{"formula": "Cs₂AgAuBr₆", "sg": "I4/mmm, #139", "xc": "r2SCAN+rVV10", "volume [Å³/atom]": 32.8}
{"formula": "PdBr2", "sg": "C2/m", "xc": "r2SCAN+rVV10", "volume [Å³/atom]": 26.8, "lab value": "PdBr2 (C2/c): volume 27.39 Å³/atom (diffraction)"}
{"formula": "Na₃Au(CO₃)₂", "sg": "C2/m, #12", "xc": "DFT-r2SCAN", "ΔHf [eV atom⁻¹]": -1.52}
{"formula": "ZrNbGe", "sg": "I4/mmm, #139", "case": "compare: elements", "xc": "DFT-PBEsol", "PBEsol equilibrium volume [Å³/atom]": 18.13, "E_f (PBEsol) [eV atom⁻¹]": -0.763}
{"formula": "As₂S₃", "sg": "R3c, #161", "xc": "DFT-HSE06", "calculated minimum direct band gap [eV]": 2.28, "lab value": "As2S3 (phase not stated): smallest direct gap 2.9 eV (single crystal, 10 K, strong direct-transition edge, optical absorption)"}
{"formula": "Fe2NiPt", "sg": "P4/mmm", "xc": "r2SCAN with spin-orbit coupling, self-consistent", "self-consistent r2SCAN magnetocrystalline anisotropy constant K [MJ/m³]": 5.40, "MCA energy per magnetic atom calculated self-consistently with r²SCAN [meV]": 0.572}
{"formula": "Na₂MgC₄", "sg": "P4₂/nmc, #137", "xc": "DFT-r2SCAN", "theoretical density [g cm⁻³]": 1.61, "atomization energy per atom [eV atom⁻¹]": 4.75}
{"formula": "LiAgIn2Po4", "sg": "I-4", "xc": "DFT-r2SCAN", "volume [Å³/atom]": 36.9}